According to DFT (PBEsol), L12 Ni3Fe (Pm-3m) has an average DOS within approximately ±0.2 eV of the Fermi level of 0.757 states/eV per atom, an average Fermi velocity of 2.875 10⁵ m/s, a spin polarization near the Fermi level of -58.88 %, a highest spin moment of any atom of 2.828 Bohr magnetons, a directionally averaged bare plasma frequency of 5.910 eV and a direction-averaged ρλ of 8.371 10⁻¹⁶ Ω m². In experiments on it, the ordered moment is 3 μB (for Fe, ordered alloy, approximate value, neutron scattering).
At the PBE+D3(BJ) level, InGaSSe (P-6m2) (-1% uniaxial strain along [0001]) shows a lattice constant a of 3.808 Å, a unit-cell parameter c of 16.00 Å, a density of 4.886 g/cc, a mean distance to the closest neighbouring atom of 2.509 Å, a shortest bond length from S to its first coordination sphere of 2.407 Å and a largest S–ligand distance in the first coordination shell of 2.407 Å.
At the r2SCAN meta-GGA level, LaTiO2S (P4/mmm) shows a lattice constant a of 3.990 Å, a unit-cell parameter c of 4.765 Å, a density of 5.490 g/cc and a mean distance to the closest neighbouring atom of 2.238 Å.
According to CHGNet 0.3.0 (machine-learned potential), intermetallic Mg6CuSn (Amm2) (biaxial ε∥ = +1%, (001) plane) has a strain energy of 0.436 meV per atom and a mean biaxial stress (tension positive) of 0.311 GPa.
At the DFT (PBEsol) level, the platinum germanide Pt2Ge3 (Pnma) shows a volume per atom of 17.3 Å^3/atom.
According to MACE-MPA-0 (machine-learned potential), intermetallic MnCo4Ni3 (P-4m2) has a stiffness matrix element C44 of 135.4 GPa.
According to DFT (PBE), intermetallic Hf2Cd (I4/mmm) (at the lattice parameters of Ti2Cd) has a mean distance to the closest neighbouring atom of 2.865 Å and an average of the 12 shortest interatomic distances from the Hf site of 2.964 Å.
At the DFT (PBEsol) level, Mg6LuSc (P-6m2) (+5.4% shear strain between [11-20] and [0001]) shows a theoretical bandgap of 0.00 eV.
At the r2SCAN+D3(BJ) level, TiSSe (P-3m1) (at the lattice parameters of HfSSe) shows a G_VRH of 17.66 GPa, a Hill-averaged Young's modulus of 38.69 GPa, a stiffness matrix element C11 of 88.23 GPa, a stiffness matrix element C12 of 9.53 GPa, a stiffness matrix element C13 of -1.03 GPa and a stiffness matrix element C33 of 11.99 GPa.
According to MACE-MPA-0 (machine-learned potential), Ni3Ag3Sn2 (P4mm) has a stiffness matrix element C44 of 29.84 GPa, a Poisson's ratio νH in the Hill approximation of 0.354, a polycrystalline longitudinal elastic wave velocity vl of 3.653 km/s, a polycrystalline transverse sound velocity of 1.735 km/s and a θD from elastic constants of 229.8 K.
According to DFT (PBE), fluorite-type cobalt disilicide (Fm-3m) has a volume per atom of 12.8 Å^3/atom. In the lab, CoSi2 (Fm-3m) shows a volume of 12.87 Å³/atom (diffraction).
According to MACE-MPA-0+D3(BJ) (machine-learned potential), 1T-SnSe2 (P-3m1) (+1.5% uniaxial strain along [1-100], other dimensions held) has a softest optical mode frequency at q = 0 (negative if unstable) of 115.2 1/cm.
At the DFT (PBE) level, CsInOS (Pmm2) (at 3 GPa) shows a lattice constant a of 3.573 Å, a cell length b of 4.017 Å, a unit-cell parameter c of 7.247 Å, a density of 4.722 g/cc, a mean distance to the closest neighbouring atom of 2.374 Å and a shortest bond length from Cs to its first coordination sphere of 2.793 Å.
At the PET-OMAD-S+D3(BJ) (machine-learned potential) level, the scandium gallium aluminum nitride Sc2Ga2Al3N7 (Cm) (biaxial ε∥ = -1.2%, (001) plane) shows a strain energy of 4.369 meV per atom and a mean biaxial stress (tension positive) of -6.426 GPa.
At the DFT (PBEsol) level, the tantalum vanadium nitride TaV4N5 (R-3m) (at 8 GPa) shows a lattice constant a of 2.906 Å, a unit-cell parameter c of 35.60 Å, a density of 8.699 g/cc, a mean distance to the closest neighbouring atom of 2.043 Å and an average of the 6 shortest interatomic distances from the V site of 2.033 Å.
According to LAK, CoPtCu (P3m1) (-0.8% biaxial strain in the (0001) plane) has an average DOS within approximately ±0.2 eV of the Fermi level of 0.677 states/eV per atom, an average Fermi velocity of 4.632 10⁵ m/s, a spin polarization near the Fermi level of -56.03 % and a highest spin moment of any atom of 2.139 Bohr magnetons.
According to DFT-LDA, Ba3P (P63/mcm) (at 6 GPa) has a softest optical mode frequency at q = 0 (negative if unstable) of -58.74 1/cm.
According to PET-MAD-S 1.6 (machine-learned potential), NbMo3C2N2 (Pm) has a compression modulus of 293 GPa.
According to MACE-MPA-0 (machine-learned potential), InLiO (P4/mmm) has a volume per atom of 13.6 Å^3/atom.
At the PET-OMAD-S (machine-learned potential) level, tungsten diphosphide (Pa-3) shows an E_f of 0.36 eV/atom.
According to GW (G₀W₀@PBEsol), the indium gallium aluminum nitride InGa2Al3N6 (Cm) has a theoretical bandgap of 3.66 eV.
According to DFT-LDA, GeWS2Te2 (P3m1) has an average DOS within approximately ±0.2 eV of the Fermi level of 0.531 states/eV per atom.
According to DFT (PBE), intermetallic CoAuAg2 (Pmm2) has an average DOS within approximately ±0.2 eV of the Fermi level of 0.999 states/eV per atom, a spin polarization near the Fermi level of -72.27 % and a highest spin moment of any atom of 1.849 Bohr magnetons.
According to DFT (PBEsol), SrSnMoO6 (P312) (on the lattice of CaSnMoO6) has a static relative permittivity of 19.2.
At the DFT (PBEsol) level, LiAuTe (P63/mmc) shows a softest optical mode frequency at q = 0 (negative if unstable) of -70.32 1/cm.
According to PET-OMat-S (machine-learned potential), intermetallic AlMoCo2 (Cmmm) (remark: without LO-TO splitting) has a highest Γ-point phonon frequency of 350 1/cm.
At the PBE+U level, glaserite-type K3TmV2O8 shows an E_f of -2.75 eV/atom.
According to DFT (PBE), the magnesium manganese fluoride MgMnF4 (Cmmm) (at the lattice parameters of MgCoF4) has a highest spin moment of any atom of 4.459 Bohr magnetons.
At the rev-vdW-DF2 level, ZrBr4 (P2/c) (+3% biaxial strain in the (001) plane) (remark: doubtful: the k-points may have missed a band edge, or a crossing of bands) shows an average electron effective mass of 3.18 m_0.
According to r2SCAN meta-GGA, the platinum cobalt nickel silicide Pt2CoNiSi8 (R3m) has a theoretical bandgap of 0.00 eV.
According to DFT (PBE), CdSnSiGeO7 (P1) (-1% biaxial strain in the (001) plane) has a volume per atom of 12.8 Å^3/atom.
According to TPSS, M'-type yttrium tantalate (biaxial ε∥ = +1%, (100) plane) has a hole effective mass (harmonic mean over directions) of 1.905 m_0.